First-principles data

## monoclinic FeHf$_2$Si$_2$ (space group C2/m)
SOGGA results
remark: doubtful: it includes the strain energy of another functional's geometry
energy of formation: -0.94 eV/atom

## monoclinic F$_5$GaPb (space group C2/c)
GGA-PBEsol results
density: 5.520 g/cm³
mean distance to the nearest neighbour: 1.964 Å
lattice constant a: 9.295 Å
lattice constant b: 6.795 Å
lattice constant c: 7.804 Å
β of the conventional cell: 114.8 °

## orthorhombic GaN$_3$ScY (space group Imm2)
PET-OMat-S (machine-learned potential) results
energy of formation: -1.16 eV/atom

## cinnabar (HgS) (space group P3221), +1.5% biaxial strain in the (11-20) plane
HSE06+D3 results
volume: 26.0 Å³/atom
experimental value: unstrained HgS (P3221): volume = 23.55 Å³/atom (diffraction)

## BaTeCl6 (space group C2)
r²SCAN results
hole mass (harmonic mean over directions): 0.679 m_e

## triclinic AlIn$_2$Se$_3$ (space group P1), +3.6% uniaxial strain along [010]
GW (G₀W₀@r²SCAN) results
calculated smallest direct gap: 1.799 eV

## tetragonal Al$_6$CrZr (space group P4/mmm)
r²SCAN results
net moment: 0.31 μB/atom

## orthorhombic FePtRhV (space group Pmmm)
GGA-PBEsol results
remark: doubtful
lattice constant a: 3.686 Å
lattice constant b: 3.741 Å
lattice constant c: 3.809 Å
density: 12.80 g/cm³
mean distance to the nearest neighbour: 2.626 Å
shortest distance from V to its first shell of neighbours: 2.626 Å

## Cr2NiZn (space group P4/mmm)
PET-OMat-S (machine-learned potential) results
volume: 11.8 Å³/atom

## monoclinic GaSe$_2$Te$_2$YZn (space group C2)
HSE results
mean electron mass: 0.46 m_e

## tetragonal CrGeRh$_2$ (space group I4/mmm)
HSE results
net moment: 0.00 μB/atom

## triclinic Cu$_4$GeS$_6$Si (space group P1)
TASK results
mean electron mass: 0.36 m_e